Within r2SCAN, ScNa3F6 (#146) is found to have a theoretical energy band gap of 7.9 eV.
Within r2SCAN+U+rVV10, MnTi2Cl6 (C2/m) is found to have a theoretical energy band gap of 2.1 eV.
Within r2SCAN+rVV10, FeRbOBr2 (#57) is found to have a theoretical energy band gap of 2.1 eV.
Within GW (G₀W₀@r2SCAN), BiHfTaO6 (Pna21) (start: r²SCAN) is found to have a theoretical energy band gap of 5.1 eV.
Th2RbSe6 (#71) was studied in r2SCAN, where its theoretical energy band gap equals 0.0 eV.
Within HSE06, Cr2I3Br3 (#1) is found to have a theoretical energy band gap of 2.1 eV.
Within HSE06 with spin-orbit coupling, ScBiK2Te4 (#10) is found to have a theoretical energy band gap of 1.4 eV.
Within HSE06, NbZnAgSe4 (#111) is found to have a theoretical energy band gap of 0.5 eV.
α-NaOH (Cmcm) was studied in HSE06, where its theoretical energy band gap equals 5.0 eV.
Within HSE06, AlLuO3 perovskite is found to have a theoretical energy band gap of 7.7 eV.
Cs2HgSn (Cmcm) was studied in HSE06, where its theoretical energy band gap equals 0.7 eV.
ZrTiBr4 (Pmn21) was studied in r2SCAN+D3, where its theoretical energy band gap equals 0.3 eV.
Within HSE06, NaHS (#44) is found to have a theoretical energy band gap of 4.4 eV.
Within PBE, CuOs5Ta2B2 (#127) is found to have a theoretical energy band gap of 0.0 eV.
ZnNb (#123) was studied in r2SCAN, where its theoretical energy band gap equals 0.0 eV.
Within r2SCAN, MoSeI (#216) is found to have a theoretical energy band gap of 1.1 eV.
NiY4Li2O8 (#12) was studied in HSE06, where its theoretical energy band gap equals 5.0 eV.
Within r2SCAN, ZrCuRbS3 (#63) is found to have a theoretical energy band gap of 0.8 eV. Experimentally, it has a band gap of 1.44 eV (diffuse reflectance).
Pt3Zr5O (#193) was studied in r2SCAN, where its theoretical energy band gap equals 0.0 eV.
Mn2CoNiSe4 (#82) was studied in r2SCAN, where its theoretical energy band gap equals 0.0 eV.
Al2FeZr6 (#189) was studied in r2SCAN, where its theoretical energy band gap equals 0.0 eV.
Mn3OC2N4 (#166) was studied in HSE06, where its theoretical energy band gap equals 3.2 eV.
Within r2SCAN+rVV10, Ba2AgIO6 (#87) is found to have a theoretical energy band gap of 0.9 eV.
Within HSE06, LiScO2 (I41/amd) is found to have a theoretical energy band gap of 5.8 eV.
TcAgCs2Cl6 (#225) was studied in r2SCAN+rVV10, where its theoretical energy band gap equals 0.2 eV.
Li4HgS3 (C2/m) was studied in r2SCAN, where its theoretical energy band gap equals 3.1 eV.
Within HSE06, RuNaP3 (#198) is found to have a theoretical energy band gap of 1.8 eV.
Within r2SCAN+rVV10, WB2PSe3 (#164) is found to have a theoretical energy band gap of 0.8 eV.
ZrRuGe (Ima2) was studied in PBE, where its theoretical energy band gap equals 0.0 eV.
Within r2SCAN+rVV10, CsPdF5 (P-1) is found to have a theoretical energy band gap of 2.0 eV.
Na4GeO4 (#1) (without spin polarization) was studied in r2SCAN, where its theoretical energy band gap equals 3.1 eV.
CsWIF6 (R3m) was studied in HSE06, where its theoretical energy band gap equals 2.8 eV.